* Al2Mo (P4/mmm): PBEsol bulk modulus 118 GPa
* wurtzite MgSe (P63mc): PBEsol density 3.278 g/cm³, mean distance to the nearest neighbour 2.569 Å, lattice constant a 4.221 Å, lattice constant c 6.783 Å, shortest distance from Mg to another atom 2.569 Å [observed: a = 4.145, c = 6.723 Å (hexagonal); MgSe (rock salt, Fm-3m): density 4.2 g/cm³]
* CuAu-ordered GaAlAs2 (P-4m2), +1.2% biaxial strain in the (110) plane: PBEsol volume 23.3 Å³ per atom
* B3 ZnO, +2% biaxial strain parallel to (111): LDA volume 11.7 Å³ per atom [observed: unstrained ZnO (P63mc): volume 11.80 Å³/atom (diffraction)]
* RuIr (R-3m): PBEsol density 17.77 g/cm³, mean distance to the nearest neighbour 2.681 Å, lattice constant a 2.681 Å, lattice constant c 13.21 Å, mean distance from the Ir site to its 12 nearest neighbours 2.686 Å
* Nb2W2C3 (I4/mmm): SevenNet-0 (machine-learned potential) (remark: without LO-TO splitting) highest zone-center phonon frequency 585 cm⁻¹
* Li2AgSn (F-43m): PBEsol volume 16.9 Å³ per atom [observed: volume 17.58 Å³/atom (diffraction)]
* Sc2GaN3 (I4/mmm): PBE hole mass (harmonic mean over directions) 0.346 m_e